When Ba2MnS3 in P-6 is calculated with SevenNet-0 (machine-learned potential) (remark: doubtful: it relaxed to a cell whose proportions differ from the given one's by over 8%), the shear modulus (Hill average) is 7.97 GPa, the Young's modulus (Hill average) is 21.62 GPa, the elastic constant C11 is 42.82 GPa, the elastic constant C12 is 31.70 GPa, the elastic constant C13 is 9.93 GPa and the elastic constant C33 is 42.35 GPa.
When wurtzite CdSe is calculated with GGA-PBE, the shear modulus (Hill average) is 14.91 GPa, the Young's modulus (Hill average) is 40.32 GPa, the elastic constant C11 is 66.51 GPa, the elastic constant C12 is 37.93 GPa and the elastic constant C13 is 31.19 GPa. Experimentally, CdSe (P63mc) has a shear modulus of 15.29 GPa (polycrystal, 295 K, from pulse-echo speeds of sound), a Young's modulus of 42 GPa, a C11 of 74.6 GPa (hexagonal, 298 K, ultrasound), a C12 of 46.09 GPa (single crystal, 300 K) and a C13 of 39.3 GPa (single crystal, 298 K).
We ran GGA-PBE on InGa2N3 in P6_3mc and found that its shear modulus (Hill average) is 78.54 GPa, its Young's modulus (Hill average) is 200.1 GPa, its elastic constant C11 is 255.5 GPa, its elastic constant C12 is 95.66 GPa and its elastic constant C13 is 79.77 GPa.
When Y2GaSn2As in Amm2 is calculated with PET-OMAD-S (machine-learned potential), the shear modulus (Hill average) is 24.78 GPa, the Young's modulus (Hill average) is 66.37 GPa, the Poisson's ratio (Hill average) is 0.339, the longitudinal speed of sound in a polycrystal is 3.884 km/s, the transverse speed of sound in a polycrystal is 1.917 km/s and the elastic Debye temperature is 225.4 K.